formula; space group; case; functional; remark; result; observed
BaSnZr2O6; P4/mmm; at a pressure of 4 GPa; PET-OMAD-S (machine-learned potential); -; V/N 14.0 Å³ per atom; -
Hf3ZrO8; P-4m2; -; HSE06@PBE; -; calculated smallest direct gap 6.481 eV; -
PtS2; -; sheet; PET-OMat-S (machine-learned potential); -; mean in-plane stiffness (2D Young's modulus) 70.85 N/m; -
InAl3O6; R-3; -; MACE-MPA-0 (machine-learned potential); -; "second-order elastic constant C44 88.67 GPa; polycrystalline Poisson's ratio ν (Hill average) 0.288; speed of sound (longitudinal, polycrystalline) 8.312 km/s; transverse wave speed cT in a polycrystalline solid 4.535 km/s; θD^el 703.9 K"; -
MnFeNi6; Fm-3m; -; PBE; -; "unit-cell parameter a 7.114 Å; D_calc 8.540 g/cm³; mean NN distance 2.515 Å"; -
HfZr2TiO8; C222; (001) biaxial strain, ε = -1%; PBEsol; -; electron band mass 0.81 m₀; -
InGaNAs; P3m1; (0001) biaxial strain, ε = +2.4%; PBEsol; -; (0001) out-of-plane strain -1.933 %; -
yttrium niobate; Cmmm; at a pressure of 12 GPa; LAK; -; calculated smallest direct gap 3.041 eV; YNbO4 (monoclinic fergusonite, C2/c) at ambient pressure: band gap 4.55 eV (powder, UV-vis diffuse reflectance)
Co2RuO4; Imma; -; r2SCAN; -; net magnetic moment μ 0.37 μB per atom; -
CaSrSn2O6; P4/mmm; -; r2SCAN; -; "D_calc 5.784 g/cm³; mean NN distance 2.185 Å; unit-cell parameter a 4.045 Å; c 8.089 Å; Sr-site bond length averaged over the 12 nearest neighbours 2.876 Å"; -
HgZn5Se6; Pm; (001) biaxial strain, ε = +2%; r2SCAN; -; electron band mass 0.10 m₀; -
Al3GaO6; R3; -; PBEsol; -; electron band mass 0.38 m₀; -
Ga4AlP2Sb3; R3m; -; PBEsol; -; V/N 25.2 Å³ per atom; -
cadmium chromium sulfide thiospinel; -; spin-polarized, FM; r2SCAN; -; formation energy -1.04 eV atom⁻¹; -
In6P5As; Pm; +3% biaxial strain in the (001) plane; PBEsol; -; "longest In bond length in the first coordination shell 2.657 Å; (001) out-of-plane strain -1.747 %"; -
Sn2BiTaO6; P4/mmm; -; PBEsol; without LO-TO splitting; ω_max(Γ) 731 cm-1; -